InSb [P42/mnm] by DFT-r2SCAN (remark: without LO-TO splitting) => highest-frequency Γ mode without LO–TO splitting 189 cm⁻¹ [experiment: InSb (zinc blende, F-43m): highest zone-centre phonon = 180 cm⁻¹ (Raman spectroscopy)]